Computed values

IrGa2O6 [Pnnm], ε_[100] = +2%, uniaxial by r²SCAN → V/N 11 Å³/atom
rock-salt HgSe, pressure: 3 GPa by r²SCAN → V/N 23 Å³/atom [lab value: HgSe (F-43m) at ambient pressure: volume = 28.07 Å³/atom (diffraction)]
In3Ga2P4As [I-4m2], at 6 GPa by r²SCAN → V/N 22 Å³/atom
Rh3Pb2S2 [R-3m], under biaxial strain of -1.6% in the (0001) plane by PET-OMAD-S (machine-learned potential) → V/N 18 Å³/atom
Al3Te2Se2 [C2/m], +0.75% biaxial strain in the (100) plane by HSE06 → V/N 24 Å³/atom
ScGaAl2O6 [P-3m1], -1.5% uniaxial strain along [0001] by PET-OMat-S (machine-learned potential) → V/N 10 Å³/atom
L10 AuCu by EAM (force field) → V/N 14 Å³/atom [lab value: volume = 14.39 Å³/atom (diffraction)]
CNb2 [P-3m1] by SevenNet-0 (machine-learned potential) → V/N 14 Å³/atom
Mn8Ga [I4/mmm] by r²SCAN (remark: doubtful: a missing or small moment may come from starting with too little spin, or none) → V/N 11 Å³/atom
VB2 [R-3m] by PET-OMat-S (machine-learned potential) → V/N 8 Å³/atom [lab value: VB2 (P6/mmm): volume = 7.82 Å³/atom (diffraction)]
monoclinic NbTe2, under biaxial strain of +4.5% in the (010) plane by MS-B86bl → V/N 29 Å³/atom [lab value: unstrained NbTe2 (C2/m): volume = 26.20 Å³/atom (diffraction)]
Zr2Fe3Ni [R-3m] by PBEsol (remark: not the ground state) → V/N 13 Å³/atom
CuBi2S3F [P21/m], ε_[010] = -1%, uniaxial by PBEsol → V/N 19 Å³/atom
ordered In1.25Ga0.25Al0.5NAs [Pm] by PET-MAD-S 1.6 (machine-learned potential) → V/N 19 Å³/atom
HfZr5GaSb2 [Amm2], under biaxial strain of -3% in the (001) plane by HSE06 → V/N 21 Å³/atom
B19 TiAu by PBEsol → V/N 16 Å³/atom [lab value: TiAu (Pm-3m): volume = 17.23 Å³/atom (diffraction)]
W2Ir4CuNi [P4/nmm], under biaxial strain of +3% in the (001) plane by r²SCAN → V/N 14 Å³/atom
AuTaCl6 [R-3] by PBEsol → V/N 24 Å³/atom
HfPd5Al4 [P4/mmm] by vdW-DF3-opt2 → V/N 15 Å³/atom
MnPt4Li3 [Pmmm] by HSE06 → V/N 14 Å³/atom
MgGe2 [R-3m] by WC → V/N 21 Å³/atom
Ni2Al3 [P63/mmc], pressure: 6 GPa by PET-OMAD-S (machine-learned potential) → V/N 14 Å³/atom
Au3Cu [Pmmn], under biaxial strain of +1.6% in the (001) plane by SevenNet-l3i5 (machine-learned potential) → V/N 17 Å³/atom [lab value: unstrained Au3Cu (Pm-3m): volume = 17.07 Å³/atom (diffraction)]
MgCoPI [Pmm2] by LDA → V/N 24 Å³/atom
UCoGa5 [P4/mmm], ε_[001] = +1%, uniaxial by r2SCAN+SOC → V/N 17 Å³/atom [lab value: unstrained UCoGa5 (P4/mmm): volume = 17.24 Å³/atom (diffraction)]
TeF6 [Im-3m], pressure: 6 GPa by HSE06+D3 → V/N 14 Å³/atom
Li7Mg5Ni4Ag2 [Cm], under biaxial strain of -1% in the (001) plane by PBEsol → V/N 15 Å³/atom
ordered Pb2SnSe0.5Te2.5 [P3m1] by MACE-MPA-0 (machine-learned potential) → V/N 34 Å³/atom
V3Te4 [C2/m] by PBEsol → V/N 21 Å³/atom [lab value: volume = 22.29 Å³/atom (diffraction)]
Ba4CuAgSb2O8 [I4/mmm] by MACE-MPA-0 (machine-learned potential) → V/N 20 Å³/atom
Pb2ScNbO6 [C2/m] by PBEsol → V/N 13 Å³/atom
Mn3Co3Ni2 [Immm], under biaxial strain of +1% in the (100) plane by PBEsol → V/N 11 Å³/atom